Computed values

Calculations on NaSb (P4/mmm) (+2% biaxial strain in the (001) plane, other dimensions held) with PBEsol (remark: without LO-TO splitting) yield a top optical phonon of 171 cm⁻¹. With r2SCAN, we obtain for zinc-blende GaSb (F-43m) (remark: without LO-TO splitting) a top optical phonon of 224 cm⁻¹. Measurements on it find a highest zone-centre phonon of 226 cm⁻¹ (by Raman scattering, on a bulk sample). Calculations on defect chalcopyrite In2CdTe4 (I-4) with PBE0@PBE yield a theoretical smallest direct gap of 2.159 eV. Experimentally, In2CdTe4 (I-4) has a smallest direct gap of 1.25 eV. Calculations on monoclinic AlGaInN3 (Cm) ((010) in-plane biaxial strain of -1.2%) with PBE yield a volume of 12.5 Å³ per atom. Calculations on a 2D sheet of NbRuTe4 (keeping the TaNbTe4 lattice) with PBE yield a density of states within about 0.2 eV of the Fermi level of 0.250 states/eV per atom. Calculations on double perovskite Pb2MgTeO6 (Fm-3m) with r2SCAN yield a lowest optical phonon at the zone centre (negative if imaginary) of -97.64 cm⁻¹. Calculations on monoclinic GeSi2N4 (P21/m) with SevenNet-l3i5 (machine-learned potential) yield a volume of 11.3 Å³ per atom. With PBE+D4, we obtain for tetragonal AlGa2SbAs2 (I-4m2) (remark: without LO-TO splitting) a top optical phonon of 362 cm⁻¹. With rVV10, we obtain for L10 PtPd (P4/mmm) (-1.5% biaxial strain in the (001) plane, other dimensions held) a lowest optical phonon at the zone centre (negative if imaginary) of 141.8 cm⁻¹. With MACE-MPA-0 (machine-learned potential), we obtain for cubic BaSnO3 (Pm-3m) (started as Pm-3m) a volume of 14.6 Å³ per atom. In the lab, it shows a volume of 13.87 Å³/atom (diffraction). With r2SCAN, we obtain for monoclinic AlScO3 (Cm) ([100] axis strained uniaxially by -2.4%) a longest distance from Al to its first shell of neighbours of 2.025 Å and a mean transverse strain of 0.674 %. Calculations on trigonal SnPb2S3 (P-3m1) with SevenNet-0 (machine-learned potential) yield a volume of 26.4 Å³ per atom. Calculations on Pb2ZrSnO6 (P4/mmm) (at 16 GPa) with PBE0@PBE yield a theoretical smallest direct gap of 4.257 eV. Calculations on Na2ClF (P4/mmm) with r²SCAN+rVV10 yield a theoretical band gap of 6.19 eV. Calculations on hexagonal TlScS2 (P63/mmc) with LAK yield a mean electron mass of 1.29 electron masses. With PBEsol, we obtain for monoclinic NbTaO5 (P21/m) ((001) in-plane biaxial strain of +1.2%) a theoretical smallest direct gap of 1.968 eV. Calculations on cubic AlHfCaSrO6 (F-43m) ((001) in-plane biaxial strain of -4.5%) with optB88-vdW yield a density of states within about 0.2 eV of the Fermi level of 0.416 states/eV per atom. With PBE, we obtain for LiOsO3 (R-3c) (+1.5% biaxial strain in the (10-10) plane) a density of states within about 0.2 eV of the Fermi level of 0.561 states/eV per atom, an energy relative to the unstrained cell of 4.143 meV/atom and a mean in-plane stress, positive in tension of 4.064 GPa. With PBE, we obtain for hexagonal Ti2Zr3Si3 (P63/mcm) a density of states within about 0.4 eV of the Fermi level of 0.610 states/eV per atom. With MACE-MPA-0 (machine-learned potential), we obtain for orthorhombic WTaN2 (Imm2) ([100], [001] shear strain component = +4.5%) an energy relative to the unstrained cell of 9.201 meV/atom and a shear stress of 6.424 GPa. With PBEsol, we obtain for GeSb2Se2Te2 (Imm2) (at 1 GPa) a volume of 28.0 Å³ per atom. Calculations on trigonal ordered AlP0.5As0.5 (P3m1) with LDA yield a volume of 21.2 Å³ per atom. Calculations on monoclinic VNbSe5 (Cm) with PBEsol yield a volume of 26.8 Å³ per atom. Calculations on Al3GaAs4 (P-43m) (+3% biaxial strain in the (111) plane) with PBEsol+D3(BJ) (remark: doubtful) yield a mean electron mass of 0.13 electron masses.